DFT results

compound & symmetry & system & functional & volume [Å³ per atom] & expt. \\
\hline
rocksalt LaTe & Fm$\bar{3}$m, No. 225 & - & AM05 & 32.7 & volume 32.91 Å³/atom (diffraction) \\
HfTi3O8 & Imm2 & - & GFN1-xTB (tight binding) & 9.9 & - \\
Ca6Sb3Br2Cl & P31m & - & vdW-DF2 & 37.4 & - \\
CuAsH$_4$ & Cmmm, No. 65 & - & DFT-LDA & 8.5 & - \\
RhPtCd$_4$ & I4/mmm, No. 139 & - & DFT (PBEsol) & 20.6 & - \\
ordered Sn$_{0.3125}$Ge$_{0.6875}$ & P3m1, No. 156 & at 1 GPa & GFN1-xTB (tight binding) & 26.4 & - \\
NaCuBr$_2$ & R$\bar{3}$m, No. 166 & - & DFT-LDA & 20.6 & - \\
ordered Si$_{0.5}$Ge$_{0.3}$Sn$_{0.2}$ & R3m, No. 160 & at 0.5 GPa & PET-OMAD-S (machine-learned potential) & 23.0 & - \\
HfZr$_2$Nb$_2$O$_{10}$ & R$\bar{3}$m, No. 166 & under biaxial strain of +1% in the (0001) plane & SevenNet-0 (machine-learned potential) & 11.0 & - \\
antiperovskite Co$_4$N & - & spin polarization neglected & DFT (PBEsol) & 9.6 & - \\
LiCl & I4/mmm, No. 139 & - & DFT-LDA & 18.5 & LiCl (Fm-3m): volume 17.00 Å³/atom (diffraction) \\
Sn2S3Se & P3m1 & at 1.5 GPa & r²SCAN+D3(BJ) & 22.5 & - \\
InGaAlSb$_3$ & Cc, No. 9 & - & r2SCAN meta-GGA & 31.0 & - \\
Sr$_2$RuNbO$_6$ & I4/m, No. 87 & under biaxial strain of +2.25% in the (001) plane & MACE-MPA-0 (machine-learned potential) & 13.4 & - \\
ordered TiGa$_{0.5}$Al$_{0.5}$ & Cmmm, No. 65 & - & MACE-MPA-0 (machine-learned potential) & 15.9 & - \\
SrPbHfTiO$_6$ & I$\bar{4}$, No. 82 & - & DFT (PBE) & 13.2 & - \\
Hg2STe & P3m1 & at 1.5 GPa & PET-OMat-S (machine-learned potential) & 30.8 & - \\
Zr$_2$NbN$_3$ & Immm, No. 71 & - & DFT (PBEsol) & 11.3 & - \\
cuprite Cu$_2$O & - & - & rigid-ion Morse (force field) & 13.0 & volume 12.97 Å³/atom (diffraction) \\
Ta3Ge4Si2 & C222 & +1% uniaxial strain along [001] & DFT (PBEsol) & 15.4 & - \\
tetragonal TlSe & - & - & DFT (PBEsol) & 27.5 & volume 28.02 Å³/atom (diffraction) \\
β-quartz GeO$_2$ & - & - & MACE-MPA-0 (machine-learned potential) & 16.8 & GeO2 (P42/mnm): volume 9.22 Å³/atom (diffraction) \\
In$_4$AsN$_3$ & P$\bar{4}$3m, No. 215 & uniaxial strain ε = +0.75% along [111] & SCAN & 18.3 & - \\
Na$_2$TaNO$_6$ & R32, No. 155 & - & PET-MAD-S 1.6 (machine-learned potential) & 14.3 & - \\